First-principles data

ZrMo2IrSi4 [Pm]; PBE; calculated band-gap energy: 0.00 eV
CuFeC2O6 [R-3]; B3LYP; maximum site-projected spin moment: 3.955 Bohr magnetons
AlAs [P63mc], on the lattice of AlP; PBEsol; static relative permittivity: 10.8 [observed: unstrained AlAs (zincblende, F-43m): static permittivity = 10.1 (298 K)]
ordered Ge1.5Si1.5N4 [C2], -3% axial strain in the [001] direction; PET-OMat-S (machine-learned potential); total energy per atom referenced to zero strain: 6.055 meV atom⁻¹; uniaxial stress (+ tensile, − compressive): -5.997 GPa
ordered InSe0.5S0.5 [P3m1]; LDA (remark: without LO-TO splitting); maximum zone-center phonon frequency (no LO-TO splitting): 284 cm-1
ordered Sn1.5Ge0.5SiN4 [Pm], under uniaxial strain of +2% in the [001] direction, other dimensions fixed; PBEsol+D3; electron effective mass: 0.22 m_e
Sr2NiMoO6 [I4/m]; PBEsol (remark: doubtful); electron effective mass: 0.65 m_e
AuFeMn2O6 [R3]; SevenNet-l3i5 (machine-learned potential); bulk modulus K: 150 GPa
Ca4Cr6CoO16 [I-4m2]; r²SCAN; net spin moment: 0.18 μB per atom
B-niobium pentoxide, +1.6% axial strain in the [010] direction; PBEsol; volume: 12.1 A^3/atom [observed: unstrained Nb2O5 (C2/c): volume = 11.91 Å³/atom (diffraction)]
ScGaO3 [Cm], (010) biaxial strain, ε∥ = -2.4%, ε⊥ = 0; r²SCAN; total energy per atom referenced to zero strain: 16.38 meV atom⁻¹; average in-plane stress (σxx + σyy)/2 (tensile > 0): -10.13 GPa
WCo [P-6m2]; SevenNet-0 (machine-learned potential); bulk modulus K: 349 GPa
HgZn5Te6 [Pm]; r²SCAN; ⟨dNN⟩ (Te site, 4-fold coordination): 2.682 Å
ordered TiSi0.5Ge0.5 [P2/m], -2.4% axial strain in the [100] direction; PBE; volume: 15.2 A^3/atom
ordered Ge0.125Si0.875 [I-42m], under biaxial strain of -1.5% in the (001) plane; PBE; a-axis lattice constant: 5.426 Å; c-axis lattice parameter: 11.14 Å; calculated density: 2.727 g cm⁻³; average nearest-neighbour interatomic distance: 2.362 Å; distance from germanium to the closest atom in its first coordination shell: 2.408 Å; longest Ge bond length in the first coordination shell: 2.408 Å
scandium niobate (ScNbO4) [P-4m2]; SevenNet-l3i5 (machine-learned potential); volume: 10.9 A^3/atom
Sr4VO6 [R-3c]; r²SCAN; maximum site-projected spin moment: 0.950 Bohr magnetons
CBTSe (BaCu2SnSe4) [Ama2], (100) biaxial strain, ε∥ = -2.4%, ε⊥ = 0; PBE (remark: doubtful); average in-plane stress (σxx + σyy)/2 (tensile > 0): -1.937 GPa
Pb2TiSnO6 [Amm2], sheared by +2.25% between the [001] and [010] axes; PBE; calculated direct gap Eg,dir: 2.066 eV
Ti3VSi2Ge2 [Pmmm]; r²SCAN; lowest zone-centre optic mode frequency (negative when imaginary): 59.88 cm-1
ZrTi3CrN5 [I4mm]; PBE; calculated band-gap energy: 0.00 eV
GaAlWO6 [P-421m]; PBE (remark: without LO-TO splitting); maximum zone-center phonon frequency (no LO-TO splitting): 845 cm-1
gallium phosphide (GaP), lattice parameters set to AlP values; r²SCAN; calculated direct gap Eg,dir: 2.266 eV [observed: unstrained GaP (F-43m): smallest direct gap = 2.78 eV (298 K, at zone centre)]
Ag3Co3CrO8 [R-3m]; PBE+U; net spin moment: 0.13 μB per atom